According to PBEsol, the (0001) facet of CaSr3Ba3 (P63/m) (10.3-Å-thick slab) has a surface energy of 0.39 J/m².
According to HSEsol, the (100) surface of RbGdTe4 (P4/nbm) (10.1 Å film) has a CBM depth below vacuum of 3.54 eV.
At the HSE12 level, a (11-20)-cut slab of GaInTe (~8 Å thick, outermost In replaced by Sc) shows a calculated band gap of 0.00 eV.
According to LDA, the (010) surface of Hg3STe2 (Imm2) (13.4 Å film) has an ionisation energy of 5.08 eV.
According to PBEsol, a neutral Pd vacancy in Pd2Mg4Sr (P42/mnm) (28-site supercell) has a mean density of states in a window of roughly ±0.4 eV centred on E_F of 0.448 states/eV per atom.
At the EAM (force field) level, Ti2NiAl3 (P63/mmc) (remark: doubtful: it relaxed to a cell whose proportions differ from the given one's by over 8%) shows a volume of 16.0 Å³/atom.
According to LDA, Ag3AsS3 (R3c) has a direction-averaged hole mass m_h (harmonic mean) of 0.558 m0.
At the HISS level, the (100) surface of Hf2Ni2Sn (P42/mnm) (7.0 Å film) shows a calculated band gap of 0.00 eV.
At the r2SCAN level, Al2Ru3Si (P2/m) shows a mean density of states in a window of roughly ±0.4 eV centred on E_F of 0.532 states/eV per atom.
At the r2SCAN level, Hf2Te3 (R-3) shows a volume of 28.1 Å³/atom.
At the r2SCAN+rVV10 level, neutral C in an interstitial position in α-MoB2 (24-site supercell) shows a mean density of states in a window of roughly ±0.4 eV centred on E_F of 0.331 states/eV per atom.
At the HSE12 level, P on the S site (site 2 of 2) in a sheet of CuNiS4 (1 out of 24) shows a mean density of states in a window of roughly ±0.4 eV centred on E_F of 0.225 states/eV per atom.
According to r2SCAN, Tl9GdTe6 (I4/m) has a maximum local spin moment of 6.782 Bohr magnetons.
According to r2SCAN, Zr4Rh4InGa3 (Imm2) has an average distance d_avg from In to the 3 nearest atoms of 2.635 Å.
At the r2SCAN+SOC level, Al3PdRh2Zr3 (P-62m) shows a calculated band gap of 0.00 eV.
According to r2SCAN+rVV10, a neutral N vacancy (next to 3 Ti and 3 Zr) in RuTiZr2N4 (P21/m) (32-atom simulation cell, with respect to the elemental phases) (remark: doubtful: it includes the strain energy of another functional's geometry) has a formation energy E_f of 3.79 eV.
According to PBEsol, Co on the Mg site in calcium titanate-type Al2MgO4 (1 out of 6) (remark: doubtful) has a calculated largest gap near E_F of 1.320 eV.
According to HSE06, a neutral Si-on-Fe antisite in NiFeCaSi2 (I-4m2) (45-atom simulation cell, with respect to the elemental phases) (remark: doubtful: it includes the strain energy of another functional's geometry) has a formation energy E_f of -0.28 eV.
Experimentally, bulk V2O5 (Pmmn) has a smallest direct gap of 2.3 eV (powder, diffuse reflectance). According to r2SCAN+D3(BJ), a 2D sheet of V2O5 (P21/c) (2-layer-thick film) has a calculated direct band gap of 2.804 eV.
According to OFR2, In on the Mg site in ZnPd8Mg2 (Cmmm) (1 out of 6) (remark: doubtful: it includes the strain energy of another functional's geometry) has a substitutional energy of 0.00 eV.
According to r2SCAN+rVV10, Ca on the Ni site in Cu3Au-type InNi3 (1 out of 24) has a mean density of states in a window of roughly ±0.4 eV centred on E_F of 0.794 states/eV per atom, a spin polarization P close to the Fermi level of -42.57 %, a total spin magnetic moment of the cell of 5.336 Bohr magnetons and a maximum local spin moment of 0.476 Bohr magnetons.
According to vdW-DF-C09, Na on the Nb site (site 2 of 2) in NbSe2 (P63/mmc) (1 out of 12) (remark: doubtful: it includes the strain energy of another functional's geometry) has a substitutional energy of 2.82 eV.
At the PET-OMat-S (machine-learned potential) level, a neutral Si vacancy (next to 2 Si and 8 W) in NiW9Si6 (C2) (32-atom simulation cell, with respect to the elemental phases) shows a formation energy E_f of 1.70 eV.
According to HSE06, the (11-20) surface of KBiSeTe (R3m) (4.4 Å film) has a calculated band gap of 2.48 eV.
According to PBEsol+D3, Sb4SiSe8 (F-43m) has a formation enthalpy of -0.24 eV atom⁻¹.
At the r2SCAN level, TiSi2C3 (P3m1) shows a calculated largest gap near E_F of 1.476 eV and a calculated energy gap between occupied and unoccupied states of 1.476 eV.
According to HSE06, Sb on the Hf site in rocksalt HfC (Fm-3m) (1 out of 16) has a mean density of states in a window of roughly ±0.4 eV centred on E_F of 0.112 states/eV per atom.
In the lab, PtTa (phase not stated) shows a band gap of 0 eV (a metal, no gap). At the BEEF-vdW level, PtTa (P4/mmm) shows a calculated band gap of 0.00 eV.
According to vdW-DF2, a neutral Zn vacancy (site 3 of 4) in Zn11Sr3 (C2/m) (28-site supercell, μ_Sr at the Sr-rich limit) (remark: doubtful: it includes the strain energy of another functional's geometry) has a formation energy E_f of 0.13 eV.
According to PBEsol, a neutral Sc-on-Zr antisite in ZrSc3Sb2 (P-4m2) (24-site supercell) has a mean density of states in a window of roughly ±0.4 eV centred on E_F of 0.846 states/eV per atom.
According to PET-OMat-S (machine-learned potential), a neutral Zn vacancy in Pt5Pd2Zn (C2/m) (32-atom cell, from the pure elements) has a formation energy E_f of 1.92 eV.
At the PBEsol level, Ga on the Zn site (site 3 of 6) in Zn6Mg2S5Se3 (P3m1) (1 out of 18) (remark: doubtful: the moment doesn't fit the electron count, so bands are partly filled on this k-mesh) shows a total spin magnetic moment of the cell of 0.875 Bohr magnetons and a maximum local spin moment of 0.207 Bohr magnetons.